Simulation summary

We ran HSEsol on Cu2HgPbS4 (I-42m) and found that its average volume per atom is 21.4 Å3/atom.

When S2Se4Sn2Zr (P3m1) (+2.4% uniaxial deformation along [0001], cell otherwise fixed) is calculated with HSE06+D3(BJ) (remark: without LO-TO splitting), the highest Γ-point phonon frequency is 339 1/cm.

We ran DFT (PBEsol) on Ga2SiSnSr3 (Imm2) and found that its average volume per atom is 28.0 Å3/atom.

When AsGa2In3N4 (R3m) (ε_[0001] = +1.5%, uniaxial) is calculated with PET-OMAD-S (machine-learned potential), the energy relative to the unstrained structure is 2.053 meV/atom and the axial stress under uniaxial loading (tensile positive) is 2.752 GPa.

In the lab, GeSc (Cmcm) shows a = 4.007, b = 10.06, c = 3.762 Å (powder, diffraction, on the paper's own axes). We ran r2SCAN meta-GGA on GeSc (Cmcm) and found that its a is 4.008 angstrom, its lattice parameter b is 10.09 angstrom, its unit-cell parameter c is 3.770 angstrom, its crystallographic density Dx is 5.124 g/cm^3, its nearest-neighbor distance averaged over all atoms is 2.687 angstrom and its shortest Sc–neighbor distance in the first coordination shell is 2.761 angstrom.

When CaAuAs (P-6m2) (+1.5% uniaxial strain along [1-100]) is calculated with r2SCAN+D3(BJ)-ATM+SOC, the average volume per atom is 22.4 Å3/atom.

We ran DFT (PBEsol) on LuVO4 (P2/c) and found that its mean Lu-site bond distance (CN = 6) is 2.270 angstrom.

We ran GFN1-xTB (tight binding) on Al3As2Ga2P3 (Imm2) and found that its bulk elastic modulus is 67 GPa.

We ran MS1 on Cu3Ti (Pm-3m) (remark: doubtful: it includes the strain energy of another functional's geometry) and found that its enthalpy of formation is 0.07 eV/atom.

We ran SCAN on MgNiPtZn (F-43m) and found that its average volume per atom is 13.3 Å3/atom.

When Al2Na2SSe3 (P1) is calculated with HSE06 hybrid DFT, the calculated energy gap is 3.79 eV.

We ran DFT (PBEsol) on VPd2 (Immm) and found that its frequency of the lowest Γ-point optical mode (negative values denote imaginary frequencies) is 141.1 1/cm, its electron-phonon coupling parameter is 0.373 and its electronic mean free path at T = 300 K is 6.409 nm.

When Al4CdSb4Te (R3m) is calculated with LAK, the mh* (harmonic average over directions) is 0.224 m₀.

We ran r2SCAN+D3(BJ) on S2Zr (R-3m) (biaxially strained by +1.5% in the (0001) plane) and found that its average volume per atom is 23.7 Å3/atom.

When HgMgSe2 (P-4m2) (biaxially strained by +1.2% in the (001) plane) is calculated with WC, the average volume per atom is 27.7 Å3/atom.

When Al2AsIn3Sb4 (R3m) (biaxially strained by -1% in the (10-10) plane) is calculated with r2SCAN meta-GGA, the average volume per atom is 31.1 Å3/atom.

When As3B7P2Sb2 (R3m) (biaxially strained by +3.6% in the (11-20) plane) is calculated with DFT (PBEsol), the half-trace of the in-plane stress tensor (compression negative) is 10.68 GPa.

We ran r2SCAN meta-GGA on AlMg2NaS4 (I-42m) (biaxially strained by +1.2% in the (100) plane) and found that its unit-cell parameter c is 10.27 angstrom, its crystallographic density Dx is 2.054 g/cm^3, its nearest-neighbor distance averaged over all atoms is 2.369 angstrom, its shortest Mg–neighbor distance in the first coordination shell is 2.471 angstrom, its d_max from Mg to its first coordination shell is 2.479 angstrom and its out-of-plane strain ε⊥ for the (100) orientation is -1.311 %.

When Mg2STe (P3m1) is calculated with DFT (PBEsol), the frequency of the lowest Γ-point optical mode (negative values denote imaginary frequencies) is 60.40 1/cm, the mean κ_lat (T = 300 K) is 8.601 W/(m K), the κ_lat ⊥ c at 300 K is 9.294 W/(m K), the c-axis component of the lattice thermal conductivity tensor at 300 K is 7.214 W/(m K) and the average lattice thermal conductivity of the isotopically pure crystal at 300 K is 8.912 W/(m K).

We ran MACE-MPA-0 (machine-learned potential) on GaHf3Ni6Zn2 (Immm) and found that its frequency of the lowest Γ-point optical mode (negative values denote imaginary frequencies) is 35.36 1/cm.

We ran vdW-DF3-opt1 on AsITe (P3m1) and found that its average volume per atom is 31.3 Å3/atom.

We ran r2SCAN meta-GGA on CSn7 (Pmm2) (ε_[001] = -0.75%, uniaxial) and found that its a is 4.356 angstrom, its lattice parameter b is 8.822 angstrom, its unit-cell parameter c is 6.146 angstrom, its crystallographic density Dx is 5.927 g/cm^3, its nearest-neighbor distance averaged over all atoms is 2.528 angstrom and its shortest C–neighbor distance in the first coordination shell is 2.230 angstrom.

We ran DFT (PBEsol) on AgHf4Zn (P4/mmm) and found that its frequency of the lowest Γ-point optical mode (negative values denote imaginary frequencies) is 63.97 1/cm, its phonon-limited basal-plane resistivity at 300 K is 40.20 μΩ cm, its ρph(300 K) along c is 62.51 μΩ cm, its electron-phonon coupling parameter is 0.406 and its electronic mean free path at T = 300 K is 4.390 nm.

We ran r2SCAN meta-GGA on KLaO2 (R-3m) (at 2.5 GPa) and found that its calculated energy gap is 4.20 eV.